formula; space group; case; measured; theory; result
cubic Nb9Ti7; P-43m; -; -; r²SCAN; "highest magnetic moment on any atom 0.91 μB; magnetic polarization J 0.31 T; absolute spin polarisation at the Fermi level 20 %; energy of the lowest non-ferromagnetic order relative to the ferromagnetic state 42 meV per magnetic atom"
NaC4; Cmcm; no spin; -; r2SCAN+rVV10; volume per atom 10 Å^3/atom
Heusler GeMnPd2; Fm-3m; -; -; r²SCAN; "ρ_calc 9.55 g cm⁻³; formation energy with respect to competing phases 59 meV atom⁻¹; cohesive energy Ec 4.25 eV per atom; DOS at the Fermi level 0.41 per eV per atom"
hexagonal BaCdPb; P63/mmc; -; -; r2SCAN+rVV10; net magnetic moment μ 0.0 μB/atom
cubic Al3Na3P4; P-43m; -; -; r2SCANh; calculated energy band gap 1.4 eV
Ra2GdWO6; P63/mmc; -; -; r2SCAN+U; volume per atom 16 Å^3/atom
orthorhombic Ba2Ge; Pnma; -; -; GGA-PBE; net magnetic moment μ 0.0 μB/atom
monoclinic sodium hexachloroniobate (NaNbCl6); P21; -; NaNbCl6 (P21/c): volume 26.04 Å³/atom (diffraction); r2SCAN+rVV10; volume per atom 25 Å^3/atom